* β-Nb2N (space group P-31m): LDA average DOS within approximately ±0.2 eV of the Fermi level 0.382 states/eV per atom
* MoP2 (space group C2/m, No. 12), +3.38% shear strain between [010] and [001]: PBE mean nearest-neighbour (NN) spacing 2.397 Å, minimum first-shell distance around Mo 2.468 Å, maximum distance from Mo to its first-shell neighbors 3.167 Å
* PbSiCl6 (space group P312, No. 149), +1.5% shear strain between [11-20] and [0001]: PBE+D3(BJ) electron band mass 1.32 m₀
* SnGeSSe (space group Pmc21, No. 26), +2% biaxial strain in the (001) plane, other dimensions held: rev-vdW-DF2 theoretical Eg 0.69 eV
* HfSTe, isolated sheet, -1% biaxial strain in its plane: MACE-MPA-0 (machine-learned potential) (remark: without LO-TO splitting) top zone-centre optical mode 272 cm-1
* AlN (space group Fm-3m, No. 225), -2% biaxial strain in the (001) plane: MEAM (force field) lowest ω_opt(Γ) (< 0 if imaginary) 296.0 cm-1
* NbTaSi (space group P3m1, No. 156): PET-OMAD-S (machine-learned potential) polycrystalline shear modulus in the Voigt-Reuss-Hill approximation 54.23 GPa, E_VRH 146.8 GPa, C11 230.4 GPa, C12 103.8 GPa, C13 145.0 GPa, C33 275.9 GPa
* SnAuLi2 (space group F-43m, No. 216), on the lattice of Li2AuGe: PBEsol theoretical Eg 0.00 eV
* Al2GaInO6 (space group Cm, No. 8), +4.5% biaxial strain in the (010) plane, other dimensions held: PBEsol electron band mass 0.27 m₀
* MnMgTe2 (space group P3m1, No. 156): PBEsol magnetization M 1.25 μB/atom
* LaAlO3 (space group P3m1): revPBE electron band mass 0.39 m₀
* Sc2Ge2Te5 (space group P-3m1): rVV10 E_form -0.67 eV atom⁻¹
* PtSSe (space group P3m1, No. 156), P3m1 order with 38% unlike pairs: PBE+D3(BJ) crystal density 9.187 g/cm^3, mean nearest-neighbour (NN) spacing 2.450 Å, lattice constant a 3.676 Å, lattice parameter c 18.91 Å
* VWO4 (space group P21/c, No. 14), spins ferromagnetic: PBE lattice constant a 5.564 Å, length of lattice vector b 4.731 Å, lattice parameter c 5.604 Å, crystal density 7.531 g/cm^3, mean nearest-neighbour (NN) spacing 1.969 Å, conventional-cell β 116.7 deg
* AlFe2B2 MAB phase: PBEsol average DOS within approximately ±0.2 eV of the Fermi level 0.431 states/eV per atom, near-EF spin polarization -7.50 %, largest local spin magnetic moment μ_spin 1.329 Bohr magnetons; vs experiment: ordered moment = 1.3 μB (for Fe, 8 K, neutron powder diffraction)
* Ag2Na (space group Fd-3m, No. 227): PBE theoretical Eg 0.00 eV; vs experiment: band gap = 0 eV (a metal, no gap)
* AgSbSe2 (space group P3m1, No. 156): PBEsol atomic volume 28.8 Å^3/atom
* TiTaVC3 (space group P3m1, No. 156): LDA (VWN) average DOS within approximately ±0.2 eV of the Fermi level 0.337 states/eV per atom
* GaInSe2 (space group P-6m2, No. 187): optB88-vdW E_form -0.55 eV atom⁻¹
* Hf2ZrTiO8 (space group C2/m), -2.25% biaxial strain in the (001) plane: PBE elastic strain energy 12.21 meV per atom, average in-plane stress (tensile positive) -6.925 GPa
* ZrNiAl (space group P-62m), +2% biaxial strain in the (11-20) plane: PET-MAD-S 1.6 (machine-learned potential) atomic volume 16.3 Å^3/atom
* BP (space group P63/mmc, No. 194): rev-vdW-DF2 atomic volume 15.9 Å^3/atom; vs experiment: BP (F-43m): volume = 11.68 Å³/atom (diffraction)
* Mn2AlO4 (space group Imma): PBE lattice constant a 6.070 Å, length of lattice vector b 6.072 Å, lattice parameter c 8.059 Å, crystal density 4.491 g/cm^3, mean nearest-neighbour (NN) spacing 1.866 Å, minimum first-shell distance around Mn 1.995 Å
* AlIn2N3 (space group P63mc, No. 186): PBEsol atomic volume 14.0 Å^3/atom